DFT results

| compound | symmetry | case | theory | result | measured |
|---|---|---|---|---|---|
| BiAsTe | Pnma | - | HSE | theoretical direct gap Eg,dir 0.693 eV | - |
| AuTlI4 | C2/m, monoclinic | at 0.5 GPa | r²SCAN | theoretical direct gap Eg,dir 0.676 eV | - |
| Sn2As2Se5 | P-3m1, trigonal | +1.5% shear strain between [1-100] and [0001] | LDA | theoretical direct gap Eg,dir 0.403 eV | - |
| CsGeTaS5 | P-1, triclinic | at 1 GPa | HSE | theoretical direct gap Eg,dir 1.697 eV | - |
| GeCu2O4 | C2/c, monoclinic | -1.5% biaxial strain in the (110) plane | r²SCAN | theoretical direct gap Eg,dir 1.393 eV | - |
| In2Ga3P5 | Imm2 | +1.6% biaxial strain in the (100) plane | DD-RSH-CAM | theoretical direct gap Eg,dir 1.631 eV | Ga0.6In0.4P (alloy, F-43m): optical gap = 1.85 eV (continuous film 3-3.5 nm thick on GaP(111), made by In ion implantation and annealing, optical absorption edge extrapolation) |
| In3ScO6 | R-3, rhombohedral | +1.8% shear strain between [11-20] and [0001] | LDA | theoretical direct gap Eg,dir 2.052 eV | - |
| Ba3Mg4Zn2Sb6 | P31m | -1.6% uniaxial strain along [11-20] | HSE | theoretical direct gap Eg,dir 1.229 eV; hole conductivity effective mass (directional harmonic mean) 0.213 m_0; energy difference ΔE with respect to the unstrained lattice 1.671 meV per atom; uniaxial stress (tension positive) -1.041 GPa | - |
| Mg2Zn5S7 | R3m, rhombohedral | - | HISS | theoretical direct gap Eg,dir 4.051 eV; hole conductivity effective mass (directional harmonic mean) 0.603 m_0 | - |
| Ag2SiSeTe2 | Cmc21 | +0.8% biaxial strain in the (100) plane | PBE0 | theoretical direct gap Eg,dir 2.039 eV | - |
| CaSbS3 | R-3, rhombohedral | - | r²SCAN+rVV10 | theoretical direct gap Eg,dir 2.002 eV | - |
| Cd4SSe2Te | R3m, rhombohedral | - | HSE | theoretical direct gap Eg,dir 0.829 eV | - |
| MgHg3S4 | R3m, rhombohedral | +2.4% biaxial strain in the (0001) plane, other dimensions held | HSE | theoretical direct gap Eg,dir 0.854 eV; energy difference ΔE with respect to the unstrained lattice 11.85 meV per atom; avg. in-plane stress (+ = tension) 3.012 GPa | - |
| Sc5AgS8 | F-43m, cubic | +1% biaxial strain in the (111) plane, other dimensions held | revPBE0 | theoretical direct gap Eg,dir 3.227 eV | - |
| MgZn3Te4 | P-43m, cubic | - | r²SCAN | theoretical direct gap Eg,dir 1.886 eV | MgZn3Te4 (alloy, F-43m): band gap = 2.4 eV (UV-vis-NIR transmittance) |
| CS14 | R-3m, rhombohedral | at 4.5 GPa | r²SCAN+D3(BJ)-ATM | theoretical direct gap Eg,dir 2.481 eV | - |
| InBN2 | P3m1, trigonal | on the lattice of GaBN2 | GGA-PBEsol | theoretical direct gap Eg,dir 1.516 eV | - |
| Sc3In2N5 | Immm, orthorhombic | +3% biaxial strain in the (100) plane | HSEsol | theoretical direct gap Eg,dir 1.788 eV | - |
| As2S3 | Pnma, orthorhombic | on the lattice of As2Se3 | r²SCANh | theoretical direct gap Eg,dir 1.654 eV | unstrained As2S3 (phase not stated): smallest direct gap = 2.9 eV (single crystal, optical absorption and reflectivity) |
| CdI2-type HfS2 | - | +1% uniaxial strain along [0001] | HSE06+D3 | theoretical direct gap Eg,dir 2.877 eV; hole conductivity effective mass (directional harmonic mean) 0.363 m_0; energy difference ΔE with respect to the unstrained lattice 0.028 meV per atom; uniaxial stress (tension positive) 0.219 GPa | - |
| Rb3RhH6 | Fm-3m | at 3 GPa | HSE | theoretical direct gap Eg,dir 4.862 eV | - |
| RbK2Cu3Sb2 | R-3m, rhombohedral | on the lattice of RbK2Cu3As2 | GGA-PBEsol | theoretical direct gap Eg,dir 0.812 eV | - |
| HgSb2SeSCl2 | Cm | +2% biaxial strain in the (100) plane, other dimensions held | HSE | theoretical direct gap Eg,dir 2.005 eV | - |
| In2AlP2As | Cm | - | N12-SX | theoretical direct gap Eg,dir 1.883 eV | - |